DFT results

intermetallic ZrAuAl (F-43m, cubic) by DFT (PBEsol) (remark: doubtful: two programs disagree under PBEsol) => cell volume per atom 20.3 Å3/atom
Ti2Ru4AgAl3 (P4mm) by r2SCAN meta-GGA => cell volume per atom 14.4 Å3/atom
CdIn4P4Se (R3m) by SevenNet-0 (machine-learned potential) => cell volume per atom 27.1 Å3/atom
cobalt monosilicide (CoSi) (C2/m, monoclinic) by DFT (PBEsol) (remark: doubtful: it relaxed to a cell whose proportions differ from the given one's by over 8%) => DOS near E_F (about ±0.2 eV) 0.735 states/eV per atom, avg. Fermi velocity v_F 3.498 10⁵ m/s
bismuth aluminum nitride (Bi4Al3N7) (R3m, rhombohedral) by DFT (PBEsol) (remark: without LO-TO splitting) => highest-frequency Γ mode without LO–TO splitting 552 1/cm
BaSrCa2O2S2 (P3m1, trigonal) by r²SCAN+D3(BJ) => cell volume per atom 24.3 Å3/atom
Ga2PSb (P3m1, trigonal) by DFT-LDA => theoretical bandgap energy 0.00 eV
lithium rubidium telluride (LiRbTe) (F-43m, cubic) by r2SCAN meta-GGA (remark: doubtful) => orientationally averaged effective hole mass (harmonic average) 6.445 m_0
intermetallic Ir4PdAuZn6 (I4/mmm, tetragonal), +2% strain along [001], no Poisson relaxation by r2SCAN meta-GGA => DOS near E_F (about ±0.4 eV) 0.442 states/eV per atom, strain-induced change in total energy 4.366 meV/atom, uniaxial stress (tension positive) 4.814 GPa
intermetallic Zr2AuCd (P4mm, tetragonal) by rSCAN (remark: doubtful: it includes the strain energy of another functional's geometry) => E_f -0.35 eV per atom
C4SiGe5 (Cm, monoclinic) by DFT-LDA => E_f 0.56 eV per atom
chalcopyrite cadmium tin diphosphide, [001]–[100] shear strain: +2.25% by DD-RSH-CAM => theoretical lowest direct bandgap 1.076 eV; vs experiment: unstrained CdSnP2 (I-42d): band gap 1.17 eV
InGa4P4Sb (R3m, rhombohedral) by r2SCAN meta-GGA => a-axis lattice constant 4.013 Å, c lattice constant 49.33 Å, density 4.628 g/cc, nearest-neighbor distance averaged over all atoms 2.392 Å
Ba2Cu2HfSe4S (Cm, monoclinic) by HSE06 hybrid DFT (remark: doubtful: it includes the strain energy of another functional's geometry) => mixing energy relative to Ba2Cu2HfS5 and Ba2Cu2HfSe5 in the C2/m structure 7.519 meV/atom
rocksalt hafnium(III) nitride, ε_biax = +1% in the (111) plane by r2SCAN meta-GGA => bulk resistivity at room temperature 16.6 micro-ohm cm; vs experiment: unstrained HfN (fcc, Fm-3m): resistivity 33 μΩ cm
intermetallic VCo2Zn (P4/mmm, tetragonal), [110]–[001] shear strain: +4.5% by DFT-LDA (remark: without LO-TO splitting) => highest-frequency Γ mode without LO–TO splitting 300 1/cm
Ca3CdF4Cl4 (Pm, monoclinic) by r²SCAN+D3(BJ) => mean Cd–neighbor distance (7 nearest neighbors) 2.504 Å, mean Ca–neighbor distance (7 nearest neighbors) 2.512 Å
Nb2AsP (Pc, monoclinic), [100]–[010] shear strain: +5.4% by PET-OMat-S+D3(BJ) (machine-learned potential) (remark: without LO-TO splitting) => highest-frequency Γ mode without LO–TO splitting 378 1/cm
intermetallic HfZrCoNi (Amm2, orthorhombic), ε_biax = -2% in the (001) plane by r2SCAN meta-GGA => lowest optical-branch frequency at the BZ center (negative for an imaginary mode) 104.8 1/cm
intermetallic BaIr2Cu (R3m, rhombohedral), ε_biax = -2.4% in the (0001) plane by PET-OMat-S (machine-learned potential) (remark: without LO-TO splitting) => highest-frequency Γ mode without LO–TO splitting 230 1/cm
intermetallic BaSrAuGa (R3m, rhombohedral) by HSE06 hybrid DFT => DOS near E_F (about ±0.2 eV) 0.637 states/eV per atom, avg. Fermi velocity v_F 3.211 10⁵ m/s
hafnium indium carbide MAX phase by MACE-MPA-0 (machine-learned potential) => cell volume per atom 17.7 Å3/atom
yttrium scandium gallium nitride (Y2ScGaN4) (Pmmm, orthorhombic), at the lattice parameters of Y2ScInN4 by DFT (PBEsol) (remark: without LO-TO splitting) => highest-frequency Γ mode without LO–TO splitting 592 1/cm
magnesium cadmium sulfide (MgCd3S4) (P-43m, cubic) by DFT (PBEsol) => theoretical lowest direct bandgap 1.547 eV
strontium titanium trioxide (SrTiO3) (R-3, rhombohedral) by MACE-MPA-0 (machine-learned potential) => cell volume per atom 13.6 Å3/atom; vs experiment: SrTiO3 (Pm-3m): volume 11.91 Å³/atom (diffraction)
PtSSe (C2/m, monoclinic) by rVV10 (remark: without LO-TO splitting) => highest-frequency Γ mode without LO–TO splitting 308 1/cm
zinc(II) bromide (ZnBr2) (P-3m1, trigonal) by PET-MAD-S 1.6+D3(BJ) (machine-learned potential) (remark: without LO-TO splitting) => highest-frequency Γ mode without LO–TO splitting 197 1/cm
barium strontium zinc silicide (BaSrZnSi) (R3m, rhombohedral), at the lattice parameters of BaSrZnAl by HSE06 hybrid DFT => DOS near E_F (about ±0.2 eV) 0.334 states/eV per atom, avg. Fermi velocity v_F 2.314 10⁵ m/s
Cd3Cu (Pmm2) by PET-OMAD-S (machine-learned potential) => G_H 34.53 GPa, E_VRH 91.15 GPa, isotropic Poisson ratio (VRH) 0.320, longitudinal wave velocity of the polycrystalline aggregate 3.729 km/s, speed of sound (shear waves, polycrystal) 1.920 km/s, Debye temperature Θ_D from the average sound velocity 245.3 K
Sr4MnPdO6 (C2/m) by GAM (remark: doubtful) => E_f -1.91 eV per atom
hafnium vanadium carbide (HfV2C2) (R-3m, rhombohedral) by HSEsol (remark: without LO-TO splitting) => highest-frequency Γ mode without LO–TO splitting 669 1/cm
gallium sesquitelluride (Ga2Te3) (Imm2, orthorhombic) by HSE03 => theoretical lowest direct bandgap 0.969 eV